Calculated properties

tetragonal GeSi₄ (I-4m2, no. 119) by GFN1-xTB (tight binding) → volume 22.4 Å³/atom
LiNa2F4 (Fd-3m) by DFT (r2SCAN) → volume 12.5 Å³/atom
tetragonal Zr₄Ni₄LiAg (P4/mbm, no. 127) by PET-OMat-S (machine-learned potential) → volume 16.7 Å³/atom
trigonal PbHgZnSe₃ (P3m1, no. 156) by DFT (r2SCAN) → volume 30.0 Å³/atom
PtPdNiGa (Pmmm) by DFT (r2SCAN) → volume 13.7 Å³/atom
hexagonal WNi₇ (P-6m2, no. 187), uniaxial strain ε = -3% along [1-100] by DFT-PBEsol → volume 10.8 Å³/atom
Fe4IrCoSi2 (P-4m2) by DFT (LDA) → volume 10.9 Å³/atom
Ca2TaO3 (Immm), at 16 GPa by DFT-PBEsol → volume 11.1 Å³/atom
orthorhombic PbCd₂STe₂ (Imm2, no. 44), under biaxial strain of +0.5% in the (001) plane by hybrid DFT (HSE06) → volume 35.4 Å³/atom
tetragonal Cu₂YMnSe₄ (I-42m, no. 121) by DFT-PBEsol → volume 23.4 Å³/atom
hexagonal SrO (P6₃/mmc, no. 194), under biaxial strain of +1% in the (11-20) plane by DFT (r2SCAN) → volume 17.3 Å³/atom [experimental value: unstrained SrO (Fm-3m): volume 14.99 Å³/atom (diffraction)]
orthorhombic Mg₃TaO₄ (Cmmm, no. 65) by DFT (r2SCAN) → volume 9.8 Å³/atom
NaSbS2 (C2/m), +3% biaxial strain in the (001) plane by PET-OMAD-S (machine-learned potential) → volume 23.5 Å³/atom [experimental value: unstrained NaSbS2 (P-1): volume 23.95 Å³/atom (diffraction)]
La2Mo2C3 (C2/m), +3% biaxial strain in the (100) plane by DFT (r2SCAN) → volume 17.1 Å³/atom
orthorhombic MoPd (Pmma, no. 51), under biaxial strain of +4.5% in the (100) plane by DFT-PBEsol → volume 15.6 Å³/atom
rhombohedral In₄BNP₄ (R3m, no. 160) by DFT (r2SCAN) → volume 20.7 Å³/atom
rhombohedral Se (R-3, no. 148) by rev-vdW-DF2 → volume 25.9 Å³/atom [experimental value: volume 27.51 Å³/atom (diffraction)]
tetragonal InS (I4/mmm, no. 139), 1.5 GPa by hybrid DFT (HSE06) → volume 21.8 Å³/atom [experimental value: InS (Pnnm) at ambient pressure: volume 23.29 Å³/atom (diffraction)]
trigonal Hf₂Sn₃S₆Se₄ (P3m1, no. 156), 1 GPa by HSE06+D3 → volume 23.3 Å³/atom
trigonal Sn₆Ge₅Si (P3m1, no. 156) by DFT-PBEsol → volume 28.3 Å³/atom
orthorhombic Ga₂GeS₅ (Cmcm, no. 63) by DFT (r2SCAN) → volume 25.5 Å³/atom
orthorhombic InAl₃P₂As₂ (Cmm2, no. 35) by DFT-PBEsol → volume 22.8 Å³/atom
monoclinic Ga₂AlPS₃ (Cm, no. 8) by DFT-PBEsol → volume 21.1 Å³/atom
PbO2 (Pnma), +1.5% biaxial strain in the (010) plane by MACE-MPA-0 (machine-learned potential) → volume 14.1 Å³/atom [experimental value: unstrained PbO2 (P42/mnm): volume 13.88 Å³/atom (diffraction)]